Calculated properties

## AlMn2Cr(110) slab (space group P4/mmm, No. 123), 6.0 Å film
r2SCAN meta-GGA results
remark: doubtful
magnetization M: 0.8 μ_B/atom

## HfTiCN (space group P4mm, No. 99), B_C center (site 1 of 3), 1 in 12
SevenNet-l3i5 (machine-learned potential) results
ΔE_sub: 1.4 eV

## SnPd2Ti2(10-11) slab (space group R-3m, No. 166), 11.1 Å film
HSE06 hybrid DFT results
WF: 3.9 eV

## PdV5(100) slab (space group C2/m, No. 12), 13.3 Å film
HISS results
mean density of states in a window of roughly ±0.2 eV centred on E_F: 0.492 states/eV per atom

## Ca2FeSbO6 (space group P21/c), neutral Sb-on-Fe antisite, 40-atom cell
GAM results
remark: not the ground state
calculated width of the largest electronic gap close to E_F: 1.449 eV
calculated HOMO-LUMO gap: 0.000 eV

## AlAu(100) slab (space group Pnma, No. 62), 12.4 Å film
DFT-LDA results
WF: 4.5 eV

## GaMg8(001) slab (space group I4/mmm, No. 139), 6.6 Å film
WC results
remark: doubtful: it includes the strain energy of another functional's geometry
γ_surf: 0.9 J/m^2

## Ni2MgAsO6 (space group R3, No. 146), V_Ni⁰ center (site 2 of 2), 40-atom cell, from the pure elements
DFT-LDA results
remark: doubtful: it includes the strain energy of another functional's geometry
energy of formation: 1.9 eV

## KNaPH (space group P3m1), Ba substituting for K, 1 in 18
M08-SO results
calculated width of the largest electronic gap close to E_F: 1.371 eV
largest local spin magnetic moment μ_spin: 0.006 Bohr magnetons

## Sc2PAs (space group R-3m), (11-20) surface, 5.6 Å film
HISS results
remark: doubtful: it includes the strain energy of another functional's geometry
γ_surf: 1.8 J/m^2

## L12 Co3V, Hf_V center, 1 in 8
r2SCAN meta-GGA results
unit cell dimension a: 3.500 Å
average of the 12 shortest interatomic distances from the doping site: 2.553 Å
volume change per atom: 2.126 %

## MnBi2ZnO6 (space group R3, No. 146), Zn_Bi⁰ center (site 1 of 2), 30-atom cell
HSE06 hybrid DFT results
calculated width of the largest electronic gap close to E_F: 1.236 eV
calculated HOMO-LUMO gap: 1.236 eV
net μ_spin per cell: 8 Bohr magnetons
largest local spin magnetic moment μ_spin: 2.804 Bohr magnetons

## SrAs3 (space group C2/m, No. 12), Ge_As center (6-fold site), 2.08% Ge
optB88-vdW results
mean density of states in a window of roughly ±0.4 eV centred on E_F: 0.120 states/eV per atom

## Ni2LaSbN (space group Cmcm, No. 63)
r2SCAN+rVV10 results
enthalpy of formation: -0.8 eV/atom

## BiAuSr (space group P63/mmc, No. 194)
r2SCAN meta-GGA results
unit cell dimension a: 4.853 Å
lattice constant c: 8.834 Å
lab value: a = 4.792, c = 8.674 Å (295 K, X-ray diffraction)

## Ga2ZnPdSc4(11-20) slab (space group R-3m, No. 166), 4.7 Å film
r2SCAN meta-GGA results
calculated E_g: 0.0 eV

## Ca2CdSb2 (space group Pnma), (100) surface, 10.7 Å film
HSE03 results
electron affinity χ: 2.2 eV

## monoclinic VTe2 (space group C2/m, No. 12), isolated sheet, 1 layer
r2SCAN+D3(BJ) results
enthalpy of formation: -0.3 eV/atom

## AlPSiS, V_Si⁰ center in a sheet, 48-atom cell, from the pure elements
DFT (PBEsol) results
energy of formation: 1.7 eV

## Pt4La4Sr(100) slab (space group I4/m, No. 87), 19.1 Å film
DFT (PBEsol) results
mean density of states in a window of roughly ±0.2 eV centred on E_F: 0.616 states/eV per atom

## Al3In4As4Sb3 (space group Imm2, No. 44), Sb_As⁰ center (site 1 of 4), 28-atom cell, from the pure elements
r2SCAN meta-GGA results
energy of formation: 0.5 eV

## SnV, film with its surfaces parallel to the (10-11) planes, about 8 Å thick
DFT (PBEsol) results
unit cell dimension a: 5.396 Å
unit-cell edge length b: 13.09 Å
average nearest-neighbor distance ⟨d_NN⟩: 2.574 Å
z_max − z_min of the atomic positions: 6.889 Å

## GeP (space group R-3m, No. 166), isolated sheet, 4 layers
r2SCAN meta-GGA results
calculated E_g: 0.2 eV
lab value: bulk GeP (C2/m): band gap 0.9 eV

## ordered Mg0.5Zn0.5Se (space group Cm, No. 8), V_Zn⁰ center (site 3 of 3), 24-atom cell
r2SCAN+D3(BJ)-ATM results
net μ_spin per cell: 2 Bohr magnetons
largest local spin magnetic moment μ_spin: 0.342 Bohr magnetons

## Bi2La3Te (space group P-3m1, No. 164), V_Te⁰ center, 24-atom cell, from the pure elements
PET-OMat-S (machine-learned potential) results
energy of formation: 4.2 eV

## LiNaCO3 (space group P63/mmc, No. 194)
DFT (PBEsol) results
mean clamped-ion dielectric constant: 2.348
mean long-wavelength refractive index: 1.532
refractive index difference n_e − n_o: -0.163
lab value: LiNaCO3 (triclinic): size of the birefringence 0.126 (single crystal, approximate)

## ordered In0.25Al0.75As0.25Sb0.75 (space group P1, No. 1), Se_As center, 1 in 4
MS-PBEl results
remark: doubtful
ΔE_sub: 0.5 eV

## wurtzite GaP(11-20) slab, 3.8 Å film
HSE06@PBE results
ionization potential: 6.2 eV
lab value: GaP (F-43m): ionisation energy 6 eV (approximate)

## Nb5Te4 (space group I4/m, No. 87), La_Nb center (12-fold site), 1 in 15
HSEsol results
mean density of states in a window of roughly ±0.4 eV centred on E_F: 0.504 states/eV per atom

## AgY3Mg2 (space group P4/mmm, No. 123), V_Mg⁰ center, 24-atom cell
r2SCAN meta-GGA results
mean density of states in a window of roughly ±0.4 eV centred on E_F: 0.939 states/eV per atom

## BiY3Te2(010) slab (space group C2/m, No. 12), 13.0 Å film
r2SCAN meta-GGA results
mean density of states in a window of roughly ±0.2 eV centred on E_F: 0.626 states/eV per atom

## CuIr, film with its surfaces parallel to the (100) planes, about 11 Å thick ({111} on the underlying cubic axes), with Ag for the outermost Cu
DFT-LDA results
WF: 5.4 eV